At the optB88-vdW level, Na<sub>2</sub>TaNbO<sub>6</sub> (sodium tantalum niobium oxide) in P4/mmm, tetragonal shows a volume of 12.5 Å3/atom.

Experimentally, CaCd2Sb2 (P-3m1) has a volume of 28.44 Å³/atom (diffraction). According to PBE, CaCd2Sb2 in P-3m1 has a volume of 29.5 Å3/atom.

At the MS2 level, ScPb<sub>2</sub>NbO<sub>6</sub> (scandium lead niobium oxide) in Amm2, orthorhombic shows a volume of 13.9 Å3/atom.

When ThRh2 (P63/mmc) at ambient pressure is measured, the volume is 18.09 Å³/atom (diffraction). At the PBEsol level, intermetallic ThRh<sub>2</sub> in P6<sub>3</sub>/mmc, hexagonal (under 1.5 GPa pressure) shows a volume of 18.2 Å3/atom.

When unstrained InP (F-43m) is measured, the volume is 25.03 Å³/atom (diffraction). At the GFN1-xTB (tight binding) level, zinc-blende InP in F-43m, cubic (+0.75% [110] uniaxial strain) shows a volume of 26.7 Å3/atom.

According to PBE, TiNbP<sub>2</sub> (titanium niobium phosphide) in P-6m2, hexagonal (under 6 GPa pressure) has a volume of 18.3 Å3/atom.

According to PET-OMat-S (machine-learned potential), ordered Ta<sub>0.5</sub>Nb<sub>0.5</sub>N in P-3m1, trigonal has a volume of 11.0 Å3/atom.

Experiment gives unstrained PdZn (P4/mmm) a volume of 14.06 Å³/atom (diffraction). At the PW91 level, beta-PdZn in P4/mmm, tetragonal (-1% [100] uniaxial strain) shows a volume of 14.2 Å3/atom.

At the LDA level, RbBi2 in Fd-3m shows a volume of 35.6 Å3/atom.

As measured, unstrained NaF (Fm-3m) has a volume of 12.49 Å³/atom (341 K, diffraction). At the PET-OMat-S (machine-learned potential) level, rock-salt NaF in Fm-3m, cubic (-0.75% equibiaxial strain in (111)) shows a volume of 12.8 Å3/atom.

In experiments on HgAs2O6 (P-31m), the volume is 11.28 Å³/atom (293 K, diffraction). At the revPBE level, HgAs<sub>2</sub>O<sub>6</sub> in P-31m, trigonal shows a volume of 12.4 Å3/atom.

At the PBE level, Ca<sub>2</sub>TiNbO<sub>6</sub> (calcium titanium niobium oxide) in P4/mmm, tetragonal shows a volume of 12.4 Å3/atom.

As measured, Y2O3 (Ia-3) has a volume of 14.87 Å³/atom (diffraction). At the PBE level, Y<sub>2</sub>O<sub>3</sub> (yttrium oxide) in P2<sub>1</sub>/m, monoclinic shows a volume of 13.9 Å3/atom.

According to MACE-MPA-0 (machine-learned potential), AgCuCr2Se4 in Cm has a volume of 20.8 Å3/atom.

In the lab, HfN (Fm-3m) shows a volume of 11.53 Å³/atom (diffraction). According to r2SCAN, rock-salt HfN in Fm-3m has a volume of 11.6 Å3/atom.

According to PBEsol, In5Cl9 in R-3c (at 6 GPa) has a volume of 22.2 Å3/atom.